Q: What does LDA give for cubic KNbO3 (-0.5% strain applied along the [001] axis)?
A: The volume per atom is 12.3 Å³ per atom.
Experiment gives unstrained KNbO3 (P4mm) a volume of 12.98 Å³/atom (diffraction).

Q: What does HSEsol give for Sc2TaCo (Imm2)?
A: The volume per atom is 17.6 Å³ per atom.

Q: What does HSE06 give for Sc2O (I41/amd, #141) (remark: doubtful: it includes the strain energy of another functional's geometry)?
A: The formation enthalpy is -2.08 eV per atom.

Task: estimate the r2SCAN-L result for ScCuV2O7 (C2).
Answer: calculated lowest direct bandgap 0.813 eV

Task: estimate the r2SCAN result for Na2AlBO4 (I-4, #82).
Answer: D_calc 2.988 g/cc, average nearest-neighbor distance 1.737 Å, lattice parameter a 4.856 Å, lattice parameter c 6.966 Å and Na-site bond length averaged over the 4 nearest neighbours 2.340 Å

Q: What does PBEsol give for Al7PAs6 (R3m, #160) (biaxial ε_∥ = -1%, (0001) plane)?
A: The calculated lowest direct bandgap is 2.017 eV.

Q: What does OFR2 give for Pt8Al (I4/mmm, #139) (-1% strain applied along the [001] axis)?
A: The density of electronic states g(E) within roughly 0.2 eV on either side of the Fermi level is 0.893 states/eV per atom, the elastic strain energy is 0.627 meV per atom and the applied uniaxial stress (σ > 0 for tension) is -1.366 GPa.

Task: estimate the LDA result for CoNi6Ga (P4/mmm, #123) (remark: doubtful: it includes the strain energy of another functional's geometry).
Answer: formation enthalpy -0.13 eV per atom

Q: What does PBEsol give for GdTe2 (P4/nmm, #129) (-1% strain applied along the [001] axis)?
A: The net magnetic moment μ is 2.31 μB/atom.

Q: What does r2SCAN+D3(BJ) give for C6H11NO2 (Pna21) (at 6 GPa) (remark: doubtful)?
A: The hole effective mass m_h* harmonically averaged over directions is 1.634 m_e.

Q: What does PET-MAD-S 1.6+D3(BJ) (machine-learned potential) give for C2H8FN4O4P (Cc, #9) (under 1.5 GPa)?
A: The volume per atom is 8.5 Å³ per atom.
In experiments on C2H8FN4O4P (Cc) at ambient pressure, the volume is 9.40 Å³/atom (120 K, diffraction).

Q: What does r2SCAN0 give for Cu2ZnSiS4 (Ama2, #40)?
A: The calculated lowest direct bandgap is 3.381 eV.
As measured, Cu2ZnSiS4 (wurtz-stannite, Pmn21) has a smallest direct gap of 3.32 eV (300 K).

Q: What does r2SCAN give for Al5Ga2P6As (R3m, #160)?
A: The hole effective mass m_h* harmonically averaged over directions is 0.399 m_e.

Task: estimate the PBEsol result for W2Co3Ag3 (Amm2, #38).
Answer: density of electronic states g(E) within roughly 0.2 eV on either side of the Fermi level 1.019 states/eV per atom

Task: estimate the TASK result for Rb2TlTb3S6 (C2/m, #12) (under 0.5 GPa).
Answer: net magnetic moment μ 1.50 μB/atom

Q: What does LDA give for Sr3Ta2TiO9 (P-3m1, #164)?
A: The density of electronic states g(E) within roughly 0.4 eV on either side of the Fermi level is 0.206 states/eV per atom.

Q: What does r2SCAN+D3(BJ) give for Hf4TiS5Se5 (P3m1, #156) (biaxial ε_∥ = +1%, (0001) plane)?
A: The lattice parameter a is 3.690 Å, the lattice parameter c is 29.91 Å, the D_calc is 6.200 g/cc, the average nearest-neighbor distance is 2.577 Å, the min. Se–1NN distance is 2.611 Å and the distance from Se to its farthest first-shell neighbor is 2.667 Å.

Q: What does r2SCAN give for SnGeSi4N8 (I-4, #82)?
A: The hole effective mass m_h* harmonically averaged over directions is 1.495 m_e, the shear modulus (VRH average) is 123.8 GPa, the modulus of elasticity (Hill average) is 316.1 GPa, the C11 is 355.4 GPa and the C12 is 183.4 GPa.

Task: estimate the LDA result for LaAu4Ag (F-43m, #216).
Answer: volume per atom 19.4 Å³ per atom

Task: estimate the r2SCAN result for Cd4SeTeS2 (Amm2, #38) (biaxial ε_∥ = -0.8%, (100) plane).
Answer: elastic strain energy 1.075 meV per atom and mean biaxial stress (tension positive) -0.630 GPa

Task: estimate the r2SCAN result for TiB3 (R-3m, #166).
Answer: D_calc 3.917 g/cc, average nearest-neighbor distance 1.855 Å, lattice parameter a 2.984 Å, lattice parameter c 26.48 Å and Ti-site bond length averaged over the 10 nearest neighbours 2.352 Å

Task: estimate the r2SCAN result for hcp Sn.
Answer: volume per atom 27.0 Å³ per atom
Experiment gives Sn (I41/amd) a volume of 27.06 Å³/atom (298 K, diffraction).

Task: estimate the LDA result for In3GaN2As2 (Pmm2).
Answer: density of electronic states g(E) within roughly 0.2 eV on either side of the Fermi level 0.162 states/eV per atom

Task: estimate the r2SCAN result for Co3AsO8 (R-3m, #166) (under 20 GPa).
Answer: spin polarization near the Fermi level -92.26 % and largest atomic spin magnetic moment 0.527 Bohr magnetons